crystal & symmetry & system & functional & remark & result & measured \\
\hline
monoclinic CdSbP & C2, No. 5 & - & HSE06 hybrid DFT & - & calculated energy gap 0.75 eV & - \\
monoclinic CuSi$_2$P$_3$ & Cc, No. 9 & (010) surface, slab: large & the study of adsorption in HSE06+D4 (starting from r2SCAN's structures) & at this coverage & adsorption energy ΔE_H calculated with HSE06+D4 -0.19 eV & - \\
RuRh & C2/m & - & r2SCAN meta-GGA & - & calculated energy gap 0.00 eV & - \\
CsTaWN4 & P63 & - & r2SCAN+rVV10 & - & total magnetic moment per atom 0.00 μB/atom & - \\
Bi3Te2S & P-3m1 & - & r2SCAN+rVV10 & - & formation enthalpy -0.23 eV per atom & - \\
ReIrAl3 & Cmcm & (010) surface, sites: 2 & RPA, on RPBE's structures & - & adsorption energy of CO in the random phase approximation -0.42 eV & - \\
AuInTe2 & P-4m2 & - & r2SCAN meta-GGA & - & volume per atom 33.4 A^3/atom & - \\
monoclinic MgNb$_2$O$_4$ & Cc, No. 9 & - & r2SCAN meta-GGA & - & volume per atom 11.2 A^3/atom & - \\
monoclinic Bi$_2$O$_5$ & C2/c, No. 15 & (31-1) surface & r2SCAN+rVV10 & - & vacuum work function 6.30 eV & - \\
tetragonal GeS$_2$ (germanium disulfide) & P4$_2$/nmc, No. 137 & - & r2SCAN+D4 & - & formation enthalpy -0.37 eV per atom & GeS2 (P21/c): formation enthalpy -125 kJ/mol (at 298 K, by fluorine bomb calorimetry) \\
monoclinic CoSb2 & P21/c & no spin & r2SCAN meta-GGA & - & density ρ 8.33 g/cm³; cohesive energy (E$_{coh}$) 3.34 eV per atom; total density of states (TDOS) at E$_F$ 0.119 per eV per atom & CoSb2 (P21/c): density 8.34 g/cm³ (300 K) \\
Y3AuO6 & P-1 & neutral O vacancy & r2SCAN with the RPA's correction & - & V_O formation energy (RPA-corrected) 2.70 eV & - \\
orthorhombic Li$_2$BiSbO$_6$ & P222$_1$, No. 17 & - & HSE06 hybrid DFT & - & calculated energy gap 2.73 eV & - \\
monoclinic Nd$_2$Re$_3$B$_6$ & C2/c, No. 15 & - & r2SCAN meta-GGA & - & formation enthalpy -0.51 eV per atom & - \\
monoclinic CaBe$_8$N$_6$ & C2/m, No. 12 & - & r2SCANh & - & formation enthalpy -1.19 eV per atom & - \\
tetragonal KAu$_3$Ga$_4$ & P4/mmm, No. 123 & (113) surface & r2SCAN meta-GGA & perhaps lowered by a distortion & γ$_{surf}$ 0.58 J/m² & - \\